Calculated properties

Within WC, a two-dimensional structure of tin diselenide (SnSe2) (+2.4% uniaxial strain in its plane, at right angles to a shortest lattice vector) is found to have an EA of 5.35 eV.
Experimentally, PbF2 (Fm-3m) has a band gap of 5.0 eV (cubic). Within GW (G0W0@PBE), fluorite lead fluoride is found to have a calculated lowest direct bandgap of 6.605 eV.
HfZrTi2N4 [Pmmm] (+2.4% biaxial strain in the (100) plane, other dimensions held) was studied in DFT (PBEsol), where its mean nearest-neighbor separation equals 2.212 Å, its shortest center-to-vertex distance in the Hf coordination polyhedron equals 2.198 Å and its d_max from Hf to its first coordination shell equals 2.244 Å.
Within RPBE, InGaNSb [P3m1] (remark: doubtful) is found to have an average band velocity magnitude at E_F of 4.129 10⁵ m/s.
Within PW91, LaHfNO2 [Imma] (remark: doubtful: it includes the strain energy of another functional's geometry) is found to have a total energy with respect to the Pmma structure of -65.34 meV atom⁻¹.
GeSi2N4 [Cc] (-3% biaxial strain in the (001) plane, other dimensions held) was studied in GFN1-xTB (tight binding) (remark: doubtful), where its directionally averaged hole effective mass (harmonic mean) equals 2.552 mₑ.
Mg2HfZrO6 [P4/mmm] was studied in DFT (PBEsol), where its E_form equals -2.66 eV per atom.
Within DFT (LDA), RuCoCu4Al6 [P2/m] is found to have an average volume per atom of 13.2 A^3/atom.
Within SCAN, BaMnSb2 [I4/mmm] (remark: not the ground state) is found to have a magnetic moment per atom of 1.18 μB/atom.
As measured, CaF2 (CaF2 type, Fm-3m) at ambient pressure has a density of 3.18 g/cm³. CaF2 [P42/mnm] (at 2.5 GPa) was studied in DFT (PBEsol), where its lattice constant a equals 5.082 Å, its lattice constant c equals 3.521 Å, its ρ equals 2.852 g/cm^3 and its mean nearest-neighbor separation equals 2.210 Å.
Within DFT (LDA), Al5InSb6 [P31m] (+2% biaxial strain in the (0001) plane) (remark: doubtful) is found to have a total (electronic + ionic) dielectric constant of 14.1.
Within DFT (r2SCAN), KScRu2O6 [Amm2] is found to have a magnetic moment per atom of 0.40 μB/atom.
Within DFT (PBE), Al4P3As [P-4m2] (+2.25% biaxial strain in the (001) plane, other dimensions held) is found to have a directionally averaged hole effective mass (harmonic mean) of 0.331 mₑ, a strain energy of 11.39 meV atom⁻¹ and an average in-plane stress (tensile positive) of 3.661 GPa.
α-berlinite (aluminum phosphate) (+1.2% shear strain between [1-100] and [11-20]) was studied in PET-OMAD-S (machine-learned potential), where its strain energy equals 0.134 meV atom⁻¹ and its τ_shear equals 0.292 GPa.
Experiment gives PVO4 (Cmcm) a volume of 10.65 Å³/atom (diffraction). Within PBE+U, CrVO4-type PVO4 is found to have an average volume per atom of 11.3 A^3/atom.
Within PBE+U, Co5Al3O9F [Pm] is found to have an E_form of -2.18 eV per atom.
A two-dimensional structure of In2SeS (+4.8% uniaxial strain along a shortest lattice vector, other dimensions held) was studied in CHGNet 0.3.0 (machine-learned potential), where its strain energy equals 4.505 meV atom⁻¹ and its uniaxial membrane stress (negative in compression) equals 0.757 N/m.
Sn5SeTe4 [C2/m] was studied in DFT (PBE), where its lattice constant a equals 14.82 Å, its lattice parameter b equals 4.475 Å, its lattice constant c equals 10.95 Å, its ρ equals 6.212 g/cm^3, its mean nearest-neighbor separation equals 3.120 Å and its lattice angle β of the conventional cell equals 119.5 deg.
Within DFT (PBEsol), GaAl2BN4 [Pm] is found to have a calculated lowest direct bandgap of 3.650 eV.
In experiments on CdGeP2 (I-42d), the band gap is 1.72 eV (chalcopyrite). chalcopyrite cadmium germanium phosphide [I-42d] was studied in rVV10, where its calculated lowest direct bandgap equals 0.723 eV.
SnSi5 [Imm2] (-3% biaxial strain in the (001) plane, other dimensions held) was studied in GFN1-xTB (tight binding), where its lowest optical-branch frequency at the BZ center (negative for an imaginary mode) equals 55.94 cm-1.
MgCd2S3 [P63mc] (at 6 GPa) was studied in TPSS, where its calculated energy band gap equals 2.02 eV.
Within DFT (PBEsol), RuOS [Pmn21] (-0.8% biaxial strain in the (001) plane) is found to have a lattice constant a of 3.292 Å, a lattice parameter b of 5.152 Å, a lattice constant c of 4.185 Å, a ρ of 6.977 g/cm^3, a mean nearest-neighbor separation of 1.861 Å and a shortest center-to-vertex distance in the Ru coordination polyhedron of 2.123 Å.
Within DFT (LDA), Au2HgSn [P-6m2] (at 1 GPa) is found to have a lattice constant a of 4.238 Å, a lattice constant c of 16.58 Å, a ρ of 13.78 g/cm^3, a mean nearest-neighbor separation of 2.778 Å, a shortest center-to-vertex distance in the Hg coordination polyhedron of 2.799 Å and a d_max from Hg to its first coordination shell of 2.806 Å.
Mg3CdO4 [Pm-3m] (-2% biaxial strain in the (001) plane) was studied in DFT (PBEsol), where its ρ equals 4.992 g/cm^3, its mean nearest-neighbor separation equals 2.154 Å, its shortest center-to-vertex distance in the Cd coordination polyhedron equals 2.154 Å, its d_max from Cd to its first coordination shell equals 2.235 Å and its ε_zz (z normal to the (001) plane) equals 1.685 %.
RhIrO4 [Cmmm] was studied in MACE-MPA-0 (machine-learned potential), where its average volume per atom equals 11.0 A^3/atom.
MoReP2Cl2 [P-6m2] (at 4 GPa) was studied in PBE+D3(BJ), where its lattice constant a equals 2.956 Å, its lattice constant c equals 12.38 Å, its ρ equals 7.354 g/cm^3, its mean nearest-neighbor separation equals 2.484 Å, its shortest center-to-vertex distance in the P coordination polyhedron equals 2.446 Å and its d_max from P to its first coordination shell equals 2.446 Å.
Within DFT (PBEsol), YAlN2 [P3m1] (-0.8% biaxial strain in the (0001) plane) is found to have an electron band mass of 0.31 mₑ.
NbRuCoAl [P4mm] (+2% uniaxial strain along [001]) was studied in DFT (r2SCAN), where its average volume per atom equals 13.9 A^3/atom.
ZrTi2O [Cmmm] (+5.4% shear strain between [001] and [100]) was studied in DFT (PBE), where its DOS near E_F (about ±0.2 eV) equals 0.768 states/eV per atom, its strain energy equals 7.139 meV atom⁻¹ and its τ_shear equals 2.625 GPa.
Within DFT (PBEsol), Rb2Ca2AsSb [P4mm] (remark: without LO-TO splitting) is found to have a maximum zone-center phonon frequency (no LO-TO splitting) of 208 cm-1.
CoPd2Pt [P2/m] was studied in EAM (force field), where its G_VRH equals 71.40 GPa, its E_Hill equals 195.3 GPa, its isotropic Poisson ratio (VRH) equals 0.367, its polycrystalline longitudinal sound velocity equals 4.934 km s⁻¹, its shear sound speed (polycrystalline) equals 2.258 km s⁻¹ and its θ_D from the mean sound velocity equals 315.6 K.